Computed values

At the MACE-MPA-0 (machine-learned potential) level, TaMo6Cr [C2/m] (Cmmm order) shows a volume per atom of 15.6 A^3/atom.
At the MS0 level, Nb5WMn4 [P4/mmm] shows an electronic density of states near the Fermi level (within about 0.2 eV) of 0.467 states/eV per atom.
At the DFT-HSE06 level, Pt5SnP [P4/mmm] shows an electronic density of states near the Fermi level (within about 0.2 eV) of 0.285 states/eV per atom.
According to N12, Hf3V2C3N2 [I4/mmm] has a computed bandgap energy of 0.00 eV.
At the DFT (LDA) level, MnTe2 [Fd-3m] shows a volume per atom of 24.0 A^3/atom. When MnTe2 (Pa-3) is measured, the volume is 27.89 Å³/atom (diffraction).
At the r2SCAN+D3(BJ)+SOC level, Mg3Lu4Al [P4/mmm] (-1.2% biaxial strain in the (001) plane) shows an electronic density of states near the Fermi level (within about 0.2 eV) of 0.720 states/eV per atom, an E(ε) − E(0) of 1.344 meV/atom and an average in-plane stress (σxx + σyy)/2 (tensile > 0) of -0.668 GPa.
At the HSE06+D3 level, C6H10N2O4 [Ibam] shows a cell length a of 8.295 Å, a cell parameter along the b axis of 12.22 Å, a c lattice constant of 6.921 Å, a density ρ of 1.649 g/cc, an avg. NN distance rNN of 1.125 Å and a shortest O–neighbor distance in the first coordination shell of 1.258 Å. Experimentally, it has a = 8.251, b = 12.409, c = 7.026 Å (293 K, diffraction, on the paper's own axes).
According to DFT-PBEsol, NbCo5 [Cmmm] (spins alternating (100) planes) has an electronic density of states near the Fermi level (within about 0.4 eV) of 1.611 states/eV per atom, a maximum atom-resolved spin moment of 0.000 μB and a ΔE vs. the FM-initialized calculation of 39.50 meV per Co atom.